Simulation summary

PET-OMAD-S+D3(BJ) (machine-learned potential) predicts that ordered Mg0.4Zn0.6O [I4/mmm] (+2% biaxial strain parallel to (001)) has a volume per atom of 9.6 Å3/atom.
GGA-PBEsol predicts that Ta3Ti3N4 [P4mm] (on the lattice of Ta3W3N4) has an electrical resistivity at 300 K of 37.1 μΩ-cm.
PET-OMat-S (machine-learned potential) predicts that AuCu2Zn [P4/mmm] has a lowest zone-center optical phonon frequency (negative if imaginary) of 94.39 cm^-1.
LDA predicts that Cu3Au-type TiIr3 has an electronic DOS in a window of about ±0.2 eV centered on the Fermi energy of 0.650 states/eV per atom and an average Fermi velocity of 5.073 10⁵ m/s.
LDA gives YAlN2 [P3m1] a lowest zone-center optical phonon frequency (negative if imaginary) of 171.1 cm^-1.
Experimentally, GeI2 (P-3m1) has a band gap of 2.59 eV (optical measurement). evGW0@r²SCAN gives GeI2 [P3m1] a calculated minimum direct band gap of 2.997 eV.
vdW-DF2 gives BaRaCaWO6 [F-43m] a ν_VRH of 0.256, a polycrystalline longitudinal elastic wave velocity vl of 5.192 km/s, a vt (polycrystal) of 2.971 km/s and a Debye temperature derived from elastic moduli of 388.5 K.
LMBJ predicts that SrAl2S4 [I422] has a directional harmonic mean hole mass ⟨1/mh*⟩⁻¹ of 1.681 m_e.
HSE gives KBiZr2O6 [P4mm] (remark: without LO-TO splitting) a highest optical phonon frequency at Γ of 776 cm^-1.
In experiments on WSi2 (I4/mmm), the Poisson's ratio is 0.14 and the Debye temperature is 715 K. PET-OMAD-S (machine-learned potential) gives hexagonal WSi2 [P6_222] an elastic constant C44 of 126.7 GPa, a ν_VRH of 0.239, a polycrystalline longitudinal elastic wave velocity vl of 6.306 km/s, a vt (polycrystal) of 3.693 km/s and a Debye temperature derived from elastic moduli of 514.2 K.
SevenNet-l3i5 (machine-learned potential) gives CaCuF6 [R-3] ((0001) biaxial strain, ε∥ = +1.6%, ε⊥ = 0) a lowest zone-center optical phonon frequency (negative if imaginary) of 87.60 cm^-1.
MACE-MPA-0 (machine-learned potential) predicts that PtMn [Pm-3m] (fixed NiMn cell) (remark: without LO-TO splitting) has a highest optical phonon frequency at Γ of 270 cm^-1.
r²SCAN+D3(BJ)-ATM predicts that hexagonal Laves phase Be2W has an electronic DOS in a window of about ±0.4 eV centered on the Fermi energy of 0.221 states/eV per atom.
r²SCAN+rVV10 predicts that Zr4RhCu [Cmmm] has an electronic DOS in a window of about ±0.2 eV centered on the Fermi energy of 0.524 states/eV per atom.
In the lab, SiO2 (P3121) shows a volume of 12.56 Å³/atom (diffraction). rigid-ion Morse (force field) gives SiO2 [I4/m] a volume per atom of 10.7 Å3/atom.
GGA-PBEsol predicts that Hf4SiC2P [P-6m2] (remark: without LO-TO splitting) has a highest optical phonon frequency at Γ of 560 cm^-1.
GGA-PBEsol predicts that FeCd2Ag [P4/mmm] (+3% biaxial strain parallel to (001)) (remark: without LO-TO splitting) has a highest optical phonon frequency at Γ of 201 cm^-1.
HSE06+BSE gives RbTaO3 [R-3] (fixed KTaO3 cell) an exciton binding energy (lowest direct state) of 1.342 eV, a lowest bright exciton energy of 4.851 eV and a n(589 nm) with excitonic effects of 1.996.
In experiments on BN (F-43m) at ambient pressure, the volume is 5.91 Å³/atom (diffraction). r²SCAN+rVV10 gives r-BN [R3m] (at 1.5 gigapascals) a volume per atom of 8.5 Å3/atom.
LDA+SOC gives ZrV3B8 [P6/mmm] an electronic DOS in a window of about ±0.4 eV centered on the Fermi energy of 0.361 states/eV per atom.
LDA predicts that ordered Hg0.4Cd0.6S0.4Te0.6 [Imm2] has a formation enthalpy of -0.34 eV/atom.
mBEEF gives MoRuIrO6 [P3m1] (+0.5% biaxial strain parallel to (0001)) a net magnetic moment μ of 0.22 μB per atom.
B1WC gives Na2In2TeSe3 [C2] (on the lattice of Ag2In2TeSe3) a calculated minimum direct band gap of 2.443 eV.
LDA gives CaAg2In [Fm-3m] (at 6 gigapascals) (remark: without LO-TO splitting) a highest optical phonon frequency at Γ of 237 cm^-1.